Simulation summary

FePtNi [P3m1], biaxially strained by -1.5% in the (0001) plane by DFT (PBEsol) -> magnetic moment 1.25 μB per atom
PbAlGeH [P3m1], ε_[0001] = +1.5%, uniaxial by DFT (PBEsol) -> density of states within about 0.2 eV of the Fermi level 0.122 states/eV per atom, energy relative to the unstrained cell 0.594 meV/atom, uniaxial stress, positive in tension 0.609 GPa
LiTaO₃ [R3̄c] by DFT (PBEsol) -> lattice constant a 5.184 Å, lattice constant c 13.67 Å, density 7.389 g/cm³, mean distance to the nearest neighbour 1.968 Å, shortest distance from Li to its first shell of neighbours 1.965 Å, longest distance from Li to its first shell of neighbours 1.965 Å; vs observed: a = 5.22, c = 13.763 Å (trigonal); LiTaO3 (3m, R3c): density = 7.45 g/cm³ (single crystal)
Fe₂Co₄InPb [R3̄m] by SevenNet-0 (machine-learned potential) -> bulk modulus 178 GPa
ScGaZnO₄ [R3m] by DFT-LDA -> volume 11.0 Å³ per atom
InSnO3Br [Pmmm], +2.4% biaxial strain in the (001) plane by MACE-MPA-0 (machine-learned potential) -> energy relative to the unstrained cell 13.20 meV/atom, mean in-plane stress, positive in tension 4.986 GPa
ZrTiVN3 [P3m1], +0.8% uniaxial strain along [1-100] by PET-OMAD-S (machine-learned potential) -> volume 9.8 Å³ per atom
V₂HfSi [Fm3̄m], ε_[001] = +1%, uniaxial by DFT (PBEsol) (remark: doubtful) -> density of states within about 0.2 eV of the Fermi level 0.963 states/eV per atom, mean Fermi velocity 1.886 10⁵ m/s, energy relative to the unstrained cell 0.150 meV/atom, uniaxial stress, positive in tension 0.407 GPa
PtSSe, 2D form by GFN1-xTB (tight binding) -> theoretical band gap 1.24 eV
La₂NiVO₆ [P4/mmm] by WC (remark: doubtful) -> magnetic moment 0.14 μB per atom
TlI-type SnS, ε_[001] = -0.8%, uniaxial by rev-vdW-DF2 (remark: without LO-TO splitting) -> highest zone-center phonon 233 cm⁻¹
Al3As2Sb [P3m1] by SCAN -> hole mass (harmonic mean over directions) 0.243 m_e, shear modulus (Hill average) 39.78 GPa, Young's modulus (Hill average) 99.77 GPa, elastic constant C11 126.6 GPa, elastic constant C12 40.07 GPa
V2N [P42/mnm] by DFT (PBE) (remark: without LO-TO splitting) -> highest zone-center phonon 666 cm⁻¹
NbN [Fm3̄m] by PW91 -> volume 11.1 Å³ per atom; vs observed: volume = 10.57 Å³/atom (diffraction)
AgTe [P63/mmc] by DFT (PBE) -> density 7.680 g/cm³, mean distance to the nearest neighbour 2.945 Å, lattice constant a 4.490 Å, lattice constant c 5.832 Å, shortest distance from Ag to another atom 2.916 Å; vs observed: AgTe (empressite, Pnma): density = 7.51 g/cm³ (298 K)
InTe [C2/m], biaxially strained by +1.5% in the (001) plane by PET-OMAD-S+D3(BJ) (machine-learned potential) (remark: doubtful: it relaxed to a cell whose proportions differ from the given one's by over 8%) -> volume 27.9 Å³ per atom; vs observed: unstrained InTe (Fm-3m): volume = 29.22 Å³/atom (diffraction)